DFT results

compound  space group  experiment  theory  remark  volume [Å³ per atom]
Li₂O  P4₂/mnm  Li2O (Fm-3m): volume 8.26 Å³/atom (diffraction)  DFT-PBEsol  -  9
Mo₂Cr₄V  C2/m  -  DFT-PBEsol  -  13
Hg₅Se₂Te₃  I4̄m2  -  DFT-PBEsol  -  32
Re₂Lu  P6₃/mmc  -  DFT (r2SCAN)  -  18
AlInBP₃  Imm2  -  SevenNet-l3i5+D3(BJ) (machine-learned potential)  doubtful: it relaxed to a cell whose proportions differ from the given one's by over 8%  17
Cu₄Sr₄Si₇Ge  Cm  -  PET-MAD-S 1.6 (machine-learned potential)  -  19
Tl₂MgSiTe₄  I4̄2m  -  PET-OMat-S (machine-learned potential)  -  33
Ca₆SiGeO₂  Fm3̄m  -  MACE-MPA-0+D3(BJ) (machine-learned potential)  -  21
GaLiS₂  I4̄2d  GaLiS2 (Pna21): volume 19.90 Å³/atom (diffraction)  SCAN+rVV10  -  20
Ag₄Y₄Se₃STe₄  Pm  -  hybrid DFT (HSE06)  -  27
Ag₂AuBa₄  C2/m  -  DFT (r2SCAN)  -  42
SnAuAg₄Sb₂  P4̄m2  -  DFT (r2SCAN)  -  21
Bi₂Ba₂O₂Te₃  C2/m  -  SevenNet-0 (machine-learned potential)  -  31
Mn3Fe4  C2/m  -  MEAM (force field)  -  12
Al₃Ga₂O₈  C2/m  -  DFT-PBEsol  -  10
Y2Pt3Cu  P63/mmc  -  SevenNet-l3i5 (machine-learned potential)  -  19
AlOCl  Pca2₁  AlOCl (Pmmn): volume 16.71 Å³/atom (diffraction)  r2SCAN+D3(BJ)  -  18
cubic NbAgO₃  -  NbAgO3 (Pbcm): volume 12.15 Å³/atom (292 K, diffraction)  hybrid DFT (HSE06)  -  12
BaAu2Al3  C2/m  -  DFT (r2SCAN)  -  22
Zr3Ir2RhIn3  P-62m  -  PET-MAD-S 1.6 (machine-learned potential)  -  19
Au₂NaK₃As₂  Pm  -  DFT (r2SCAN)  -  28
La₅BaSb₆  C2/m  -  DFT-PBEsol  -  35
GaInP₂  P3m1  -  DFT-PBEsol  -  23
Zn2NH  Fddd  -  MS1  doubtful: the cell isn't fully relaxed  10